First-principles data

HfTiCN (space group Cm, no. 8), uniaxial strain ε = +0.75% along [010] by DFT-PBEsol => cell volume per atom 11 A^3/atom
elemental antimony (space group P4/mmm, no. 123) by PET-OMat-S (machine-learned potential) => cell volume per atom 30 A^3/atom; vs observed: Sb (R-3m): volume = 29.96 Å³/atom (4 K, diffraction)